r2SCAN meta-GGA predicts that GdBi₁₅O₁₆(SO₃)₈ (P1) (remark: the magnetic order is undecided) has a total magnetic moment per atom of 0.1 μB/atom.
r2SCAN meta-GGA gives TiGe₂O₆ (P4₂/mnm) a modulus of rigidity (G) of 137 GPa and an E of 347 GPa.
r2SCAN meta-GGA gives TaFeGe (F4̄3m) a modulus of rigidity (G) of 91 GPa and an E of 234 GPa.
r2SCAN meta-GGA predicts that Ti₂PbBi (C2) has a volume per atom of 25 Å^3/atom.
HSE06 hybrid DFT gives LuVO₄ (Cmcm) a theoretical band gap of 4.9 eV. In experiments on LuVO4 (I41/amd), the band gap is 3.79 eV (normal-incidence reflectance maximum).
RPBE gives the (001) surface of Pd5Hg (C2/m) (slab: large) (remark: relaxed again to a volume 12% larger than its try's) a H adsorption energy (RPBE) of -0.10 eV, a S adsorption energy (RPBE) of -0.26 eV and a hydrogen adsorption energy minus sulfur adsorption energy calculated with the RPBE functional of 0.16 eV.
r2SCAN, against HSE06's band edges predicts that a Be atom occupying an Al lattice site (BeAl) in ordered Ga₀.₅Al₁.₅Te₃ (P1) has a dopant acceptor ionization energy EA − EV of 0.40 eV and a deepest defect level measured from the nearest band edge of 0.40 eV.
r2SCANh predicts that Mg₁₃BeSn₁₃SiP₂₈ (P1) has a ρ of 3.39 g/cm³ and a decomposition energy ΔEd (compound minus competing phases) of 14 meV/atom.
r2SCAN+rVV10 predicts that BeCl₂ (R3m) has an incompressibility of 30 GPa.
r2SCAN+D4 gives V₆MoSe₁₁S₃ (R3) a volume per atom of 20 Å^3/atom.
r2SCAN meta-GGA gives BaY2O4 (Pnma) a weighted surface energy of the Wulff shape of 1.08 J/m2, an area fraction of the dominant facet family in the Wulff shape of 26 %, an equilibrium crystal shape (ECS) flatness of 1.05, an equilibrium crystal shape (ECS) elongation of 1.11, a sphericity Ψ of the equilibrium particle shape of 0.92 and a formation energy at a particle size of 5 nm of -3.449 eV atom⁻¹.
HSE06 hybrid DFT gives SmAgTe₂ (P3m1) (remark: 4f levels left out) a theoretical band gap of 1.6 eV.
r2SCAN+U gives Li₃Mg₂FeO₆ (C2/m) a volume per atom of 9 Å^3/atom.
r2SCAN+rVV10 predicts that KGaSiSe₄ (I222) has a modulus of rigidity (G) of 13 GPa and an E of 32 GPa.
r2SCAN meta-GGA gives V₅As₂Se₂ (C2/m) a volume per atom of 17 Å^3/atom.
r2SCAN meta-GGA gives LaYAl₂O₆ (Pmn2₁) a modulus of rigidity (G) of 123 GPa and an E of 307 GPa.
r2SCAN meta-GGA predicts that Sr₄NiOsO₈ (Cmmm) has a volume per atom of 14 Å^3/atom.
r2SCAN meta-GGA predicts that the (103) surface of MgGa₂SiP₄ (I4̄2m) has a surface energy σ of 1.0 J/m2.
r2SCAN+rVV10 gives the (101̄1) surface of Ba₄Ag₂As₂SeS (P3̄m1) (remark: may be polar) a surface energy σ of 0.8 J/m2.
r2SCAN meta-GGA gives wurtzite AlSb (P63mc) a theoretical band gap of 1.4 eV. Experimentally, AlSb (phase not stated) has a band gap of 1.6 eV (indirect, conduction minimum at X).
HSE06 hybrid DFT gives InI (Fm3̄m) a total magnetic moment per atom of 0.0 μB/atom.
r2SCAN meta-GGA gives the (101̄4) surface of Fe₆Ga (R3̄m) a surface energy σ of 2.3 J/m2.
r2SCAN meta-GGA predicts that the (001) surface of GaAl₄Cr₂V₅O₁₈ (P1̄) has a surface energy σ of 1.3 J/m2.
HSE06 hybrid DFT gives Zn₂PtO₄ (P2₁/m) a total magnetic moment per atom of 0.0 μB/atom.